PBEsol predicts that hexagonal TiGeO4 (space group P63mc, #186) has a mean electronic relative permittivity of 2.642, a long-wavelength refractive index (mean over directions) of 1.625 and a birefringence (extraordinary less ordinary index) of 0.003.
PBEsol gives HfSnSi2O8 (space group I-4m2) a mean electronic relative permittivity of 3.975, a long-wavelength refractive index (mean over directions) of 1.994 and a birefringence (extraordinary less ordinary index) of 0.035.
PBEsol gives cubic Cs4BrCl3 (space group Im-3m, #229) a mean electronic relative permittivity of 3.023, a long-wavelength refractive index (mean over directions) of 1.739 and a birefringence (extraordinary less ordinary index) of 0.000.
PBEsol predicts that tetragonal Na3PS4 has a mean electronic relative permittivity of 4.314, a long-wavelength refractive index (mean over directions) of 2.077 and a birefringence (extraordinary less ordinary index) of -0.010.
PBEsol gives trigonal CdMg3O4 (space group P3m1, #156) (remark: doubtful) a mean electronic relative permittivity of 3.727 and a long-wavelength refractive index (mean over directions) of 1.930.
PBEsol predicts that monoclinic CoIn2Na3O6 (space group C2/m, #12) (remark: doubtful) has a mean electronic relative permittivity of 4.949 and a long-wavelength refractive index (mean over directions) of 2.225.
PBE gives triclinic Ge4SnSiN8 (space group P1, #1) a mean electronic relative permittivity of 6.012.
PBEsol gives rhombohedral CdK4AsP (space group R3m, #160) (remark: doubtful) a mean electronic relative permittivity of 5.177 and a long-wavelength refractive index (mean over directions) of 2.275.
r2SCAN gives tetragonal TiZrPb2O6 (space group I4mm, #107) a mean electronic relative permittivity of 6.018, a long-wavelength refractive index (mean over directions) of 2.453 and a birefringence (extraordinary less ordinary index) of -0.051. In the lab, PbZr0.5Ti0.5O3 (alloy, P4mm) shows a refractive index of 2.54 (film, ellipsometry at 633 nm). In the lab, PbZr0.5Ti0.5O3 (perovskite, P4mm) shows an electronic permittivity of 5.64 (film, spectroscopic ellipsometry).
PBE predicts that half-Heusler CoTiSb (remark: doubtful) has a mean electronic relative permittivity of 20.39 and a long-wavelength refractive index (mean over directions) of 4.516.
PBEsol gives trigonal Cs2GeF6 (space group P-3m1, #164) a mean electronic relative permittivity of 2.293, a long-wavelength refractive index (mean over directions) of 1.514 and a birefringence (extraordinary less ordinary index) of -0.025.
r²SCAN+D3(BJ) gives monoclinic Be2I3Br (space group Cm, #8) a mean electronic relative permittivity of 3.409 and a long-wavelength refractive index (mean over directions) of 1.846.
PBE gives zinc-blende AlN a mean electronic relative permittivity of 4.583. As measured, AlN (F-43m) has an electronic permittivity of 4.2 (zinc blende).
PBEsol predicts that Ga2AlInS6 (space group R3) (remark: doubtful) has a mean electronic relative permittivity of 9.588 and a long-wavelength refractive index (mean over directions) of 3.096.
PBE gives rhombohedral TiSrO3 (space group R3m, #160) a mean electronic relative permittivity of 5.897, a long-wavelength refractive index (mean over directions) of 2.428 and a birefringence (extraordinary less ordinary index) of -0.060. In experiments on TiSrO3 (Pm-3m), the refractive index is 2.41 (visible light). In experiments on TiSrO3 (cubic perovskite, Pm-3m), the electronic permittivity is 5.1 (single crystal, ellipsometry). In experiments on TiSrO3 (phase not stated), the size of the birefringence is 0.001 (single crystal, 99% 18O-substituted, ferroelectric, approximate low-temperature maximum, zero field, rotating analyzer).
r2SCAN gives cubic Al3BP4 (space group P-43m, #215) a mean electronic relative permittivity of 8.331, a long-wavelength refractive index (mean over directions) of 2.886 and a birefringence (extraordinary less ordinary index) of 0.000.